Formula  Symmetry  System  Theory  V/N [Å3/atom]  observed
fluorite-type cobalt disilicide  -  +1.5% biaxial strain in the (001) plane  SevenNet-0 (machine-learned potential)  12.9  unstrained CoSi2 (Fm-3m): volume = 12.87 Å³/atom (diffraction)
monoclinic Ge$_{3}$SiO$_{8}$  C2/m  -  LDA  8.7  -